We ran DFT-LDA on Al2BP3 (I-4m2) ([100] axis strained uniaxially by +0.5%) and found that its average electron effective mass is 0.33 m_e.
We ran WC on InAlN2 (R3m) (+1.6% equibiaxial strain in (0001)) and found that its average electron effective mass is 0.12 m_e.
When Na2LiRh3O6 (C2/m) is calculated with DFT (PBEsol) (remark: doubtful), the average electron effective mass is 1.29 m_e.
When Mg2TeSe (Cm) is calculated with DFT-LDA, the average electron effective mass is 0.19 m_e.
When MgCN2 (magnesium carbodiimide) (R-3m) is calculated with DFT (PBEsol), the average electron effective mass is 0.94 m_e.
When antifluorite dilithium selenide (+1.5% (001) biaxial strain, out-of-plane dimension fixed) is calculated with DFT (PBEsol), the average electron effective mass is 0.38 m_e.
When B1 magnesium monosulfide (under 5 GPa) is calculated with revTPSS, the average electron effective mass is 0.35 m_e.
We ran PBE+D3 on MgHgS2 (P-4m2) (-2% equibiaxial strain in (001)) and found that its average electron effective mass is 0.16 m_e.
We ran DFT (PBEsol) on dolomite CaMgC2O6 (-3% (0001) biaxial strain, out-of-plane dimension fixed) (remark: doubtful) and found that its average electron effective mass is 2.02 m_e.
In the lab, ZnS (F-43m) at ambient pressure shows an electron mass of 0.2 m_e (infrared cyclotron resonance in pulsed fields). We ran WC on zincblende zinc monosulfide (under 4.5 GPa) and found that its average electron effective mass is 0.18 m_e.
When rocksalt common salt (Fm-3m) is calculated with DFT (PBEsol), the average electron effective mass is 0.39 m_e.
We ran DFT-LDA on antifluorite Li2Te (Fm-3m) and found that its average electron effective mass is 0.36 m_e.